PbS2 (P6_3mc, no. 186)
functional: vdW-DF-C09
remark: doubtful: it relaxed to a cell whose proportions differ from the given one's by over 8%
volume: 23.1 Å³/atom

AlIn2GaTe2SeS (Cm, no. 8)
functional: rVV10
volume: 31.3 Å³/atom

AgIn2 (P4/mmm)
functional: r2SCAN-L
volume: 23.6 Å³/atom
experiment: AgIn2 (I4/mcm): volume 22.17 Å³/atom (diffraction)

Cs2TeO4 (I4/mmm, no. 139)
functional: PET-OMat-S (machine-learned potential)
volume: 19.2 Å³/atom

GaAl3N3As (Cm, no. 8), under 2 GPa
functional: SevenNet-0 (machine-learned potential)
volume: 13.5 Å³/atom

ZnGa6SnN8 (P-42m)
functional: r²SCAN
volume: 11.9 Å³/atom

In2Si4O11 (P-1, no. 2)
functional: rVV10
volume: 15.1 Å³/atom

SrAg2S2 (P-3m1, no. 164)
functional: r²SCAN
volume: 22.3 Å³/atom

Ti2Ni2InBi (I-42d)
functional: PET-OMat-S (machine-learned potential)
volume: 18.2 Å³/atom

MgZn3S4 (P-43m)
functional: LDA
volume: 19.3 Å³/atom

cubic BaNbO3
functional: LDA
volume: 13.1 Å³/atom
experiment: volume 13.18 Å³/atom (diffraction)

VPtGa (P-62m, no. 189)
functional: GGA-PBEsol
volume: 14.1 Å³/atom

YZr3N4 (Pm-3m, no. 221)
functional: r²SCAN
volume: 12.6 Å³/atom

WIr2Ni (I4/mmm, no. 139)
functional: LDA
volume: 13.4 Å³/atom

Zn3S2Te (P3m1), -0.5% biaxial strain in the (0001) plane
functional: GGA-PBEsol
volume: 21.8 Å³/atom

Si3Ge3N8 (R-3m, no. 166)
functional: GGA-PBEsol
volume: 9.1 Å³/atom

Ca2ZnC3N6 (C2/m, no. 12), under 16 GPa
functional: N12
volume: 10.8 Å³/atom

L12 Fe3Ga
functional: MACE-MPA-0 (machine-learned potential)
volume: 12.3 Å³/atom
experiment: volume 12.67 Å³/atom (diffraction)

LaAl3 (R-3m, no. 166)
functional: r²SCAN
volume: 22.3 Å³/atom

LaHgS2 (Pmma, no. 51)
functional: N12
volume: 24.5 Å³/atom

GaSnSb (P-3m1, no. 164), -1.5% [1-100] uniaxial strain
functional: MACE-MPA-0 (machine-learned potential)
volume: 32.1 Å³/atom

SnSi3 (P-3m1, no. 164), under 4.5 GPa
functional: r²SCAN
volume: 22.3 Å³/atom

SrHOBr (P6_3mc, no. 186)
functional: HSE
volume: 20.4 Å³/atom

InAlO3 (R3m, no. 160), under 6 GPa
functional: PET-OMat-S (machine-learned potential)
volume: 10.9 Å³/atom

CdMgSe2 (P4/mmm, no. 123)
functional: HSE
volume: 21.9 Å³/atom

SiSe2 (Ibam, no. 72)
functional: r²SCAN
volume: 29.6 Å³/atom

Na2TiTeO6 (Fm-3m, no. 225)
functional: GGA-PBEsol
volume: 11.4 Å³/atom

Mg4Pt2GaSi (P-6m2, no. 187)
functional: r2SCAN+rVV10+SOC
volume: 17.1 Å³/atom

TaTi2Ru3 (P4/mmm)
functional: PET-MAD-S 1.6 (machine-learned potential)
volume: 15.0 Å³/atom

Ba2Pt3 (P-3m1)
functional: rMS-RPBEl
volume: 34.7 Å³/atom

Hf2SnSiO8 (Cmm2, no. 35)
functional: r²SCAN
volume: 11.1 Å³/atom

ZnAgVO4 (I-4, no. 82)
functional: HSE
volume: 15.6 Å³/atom